| Crystal | Space group | Case | Functional | Remark | Volume per atom [Å3/atom] | experiment |
|---|---|---|---|---|---|---|
| C8H6BrN3O2 | P-1, no. 2 | -1.2% biaxial strain in the (001) plane | r2SCAN+D3(BJ) | - | 10.5 | unstrained C8H6BrN3O2 (P-1): volume = 11.27 Å³/atom (298 K, diffraction) |
| anti-CdCl2-type diyttrium carbide | - | - | r2SCAN | - | 23.2 | volume = 22.71 Å³/atom (diffraction) |
| MgSe3TeZn3 | R3m, no. 160 | - | PBEsol | - | 24.8 | - |
| NO2SrTa | P4mm, no. 99 | - | SevenNet-l3i5 (machine-learned potential) | - | 13.7 | - |
| NbTe2 | P-6m2 | -3% uniaxial strain along [1-100] | r2SCAN+D3(BJ) | - | 26.3 | unstrained NbTe2 (C2/m): volume = 26.20 Å³/atom (diffraction) |
| C40 vanadium disilicide | - | - | PET-OMat-S (machine-learned potential) | - | 12.8 | volume = 12.82 Å³/atom (diffraction) |
| S3SeTaW | P3m1, no. 156 | - | r2SCAN+D3(BJ) | - | 19.3 | - |
| CsKPdSe2 | Imm2 | - | PBEsol | - | 29.2 | - |
| Nb-V compound Nb3V | Cmcm, no. 63 | -2% uniaxial strain along [001] | PBEsol | - | 16.3 | - |
| C12H10Cl2HgN2O4 | P-1, no. 2 | at 1.5 GPa | PET-MAD-S 1.6+D3(BJ) (machine-learned potential) | - | 10.2 | C12H10Cl2HgN2O4 (P-1) at ambient pressure: volume = 11.63 Å³/atom (298 K, diffraction) |
| C22H17N | C2, no. 5 | at 4 GPa | HSE06+D3 | - | 8.0 | C22H17N (C2) at ambient pressure: volume = 9.67 Å³/atom (133 K, diffraction) |
| C26H17I2NO4 | P-1, no. 2 | - | r2SCAN+D3(BJ) | doubtful: the cell isn't fully relaxed | 11.4 | - |
| Cd2S3Sn4Te3 | P2/m, no. 10 | - | PBEsol | - | 26.4 | - |
| AlIn4PSb4 | R3m, no. 160 | - | r2SCAN | - | 32.1 | - |
| Ba3SrMg4 | P4/mmm | - | PBEsol | - | 38.2 | - |
| InZrN2 (indium zirconium nitride) | P4/mmm, no. 123 | - | r2SCAN | - | 12.7 | - |
| AlGa7Se5Te3 | P3m1, no. 156 | -0.75% biaxial strain in the (0001) plane | rev-vdW-DF2 | - | 26.8 | - |
| SrTa2Nb2O11 | Cm | - | PBEsol | - | 15.4 | - |
| W-Co-Pt compound WCoPt2 | P4/mmm, no. 123 | - | PBEsol | not the ground state | 13.9 | - |
| Ta-Ni compound Ta4Ni3 | P6/mmm, no. 191 | - | EAM (force field) | - | 14.7 | - |
| CsKNa2Te2 | Pmma | - | MACE-MPA-0 (machine-learned potential) | - | 38.3 | - |
| Sc3In3TiSe8 (scandium indium titanium selenide) | R-3m, no. 166 | - | PBEsol | - | 24.4 | - |
| CePt2Zn3 | P6/mmm | -1% biaxial strain in the (0001) plane | r2SCAN | - | 17.3 | - |
| Ta4CoNi3Si4 (tantalum cobalt nickel silicide) | Pmm2, no. 25 | - | PET-OMat-S (machine-learned potential) | - | 15.3 | - |
| chromium gallium carbide MAX phase | P6_3/mmc, no. 194 | -1% biaxial strain in the (0001) plane | r2SCAN | - | 10.8 | - |
| Rb4HfS4 (rubidium hafnium sulfide) | I-42m, no. 121 | at 4 GPa | HSE06 | - | 33.4 | - |
| BiPSb2 | I-42d, no. 122 | - | r2SCAN | - | 26.6 | - |
| TiNi2Si3 (titanium nickel silicide) | R3m, no. 160 | at 1.5 GPa | PET-OMAD-S (machine-learned potential) | - | 13.4 | - |
| InGa2BP4 | R3m | - | r2SCAN | - | 19.4 | - |
| As3BiLa4Mg4O2 | Amm2, no. 38 | - | optPBE-vdW | - | 21.8 | - |
| Mo-Ru-Ag compound Mo4Ru5Ag | C2/m, no. 12 | - | PET-MAD-S 1.6 (machine-learned potential) | - | 14.7 | - |
| ordered Ba0.75Ca0.25O | Cmmm, no. 65 | - | r2SCAN | - | 19.4 | - |